In2GaAlO6 in No. 187 / HSE06 / calculated band gap: 3.52 eV
SiSn in Imm2 / LC-ωPBE / calculated band gap: 4.29 eV
Tl4InBr3I2 in No. 12 / HSE06 / calculated band gap: 2.37 eV
TeS2 in No. 166, -1% equibiaxial strain in (0001) / LDA / calculated band gap: 0.34 eV
Al5Bi3Se3 in Pmm2 / HSE06 / calculated band gap: 0.60 eV
Hf2Pd3Ag in No. 99 / PBEsol / calculated band gap: 0.00 eV
Cs2NaFeCl6 double perovskite, strained +1.5% in shear between [001] and [110] / LDA / calculated band gap: 0.53 eV; vs experiment: Cs2NaFeCl6 (Fm-3m): optical gap = 2.1 eV (roughly, at room temperature, by optical absorption and photoluminescence, on a single crystal)
GaSbSe4 in No. 112, cell parameters taken from GaPSe4 / TPSSh / calculated band gap: 1.94 eV
SrMgCu2Zn2 in No. 164, cell parameters taken from SrMgAu2Zn2 / HSE06 / calculated band gap: 0.00 eV
SnPt3S6Se2 in No. 156 / HSE06+D3(BJ) / calculated band gap: 0.55 eV
Cu2SnCl6 in No. 146, -3% equibiaxial strain in (0001) / HSE06+D3(BJ) / calculated band gap: 2.39 eV
ordered Mg0.2Zn0.8Se in No. 160 / LDA / calculated band gap: 1.39 eV